Formula & Space group & System & Method & Result & measured \\
\hline
Sr$_{2}$CuH$_{6}$ & P$\bar{3}$m1, #164 & - & PBEsol & formation energy -0.3 eV/atom & - \\
In$_{4}$AlGa$_{5}$As$_{8}$Bi$_{2}$ & C2, #5 & - & r2SCAN & shortest distance from As to its first shell of neighbours 2.491 Å; longest distance from As to its first shell of neighbours 2.641 Å & - \\
Ta$_{2}$Cr$_{3}$Ni & R$\bar{3}$m, #166 & - & LDA & calculated band gap 0.0 eV & - \\
CaCdC$_{2}$O$_{6}$ & R$\bar{3}$, #148 & - & evGW0@r2SCAN & calculated band gap 6.6 eV & - \\
Cr8Al & I4/mmm & +0.5% uniaxial strain along [001] & r2SCAN & density of states within about 0.2 eV of the Fermi level 0.699 states/eV per atom; energy relative to the unstrained cell 0.426 meV/atom; uniaxial stress, positive in tension 2.163 GPa & - \\
elemental ruthenium & Fm$\bar{3}$m, #225 & - & rSCAN & volume 14 Å³/atom & Ru (P63/mmc): volume = 13.55 Å³/atom (diffraction) \\
nickel(IV) oxide & Fm$\bar{3}$m, #225 & - & rev-vdW-DF2 & volume 9 Å³/atom & - \\
Mg4HgS4Te & Cm & - & r2SCAN & formation energy -1.3 eV/atom & - \\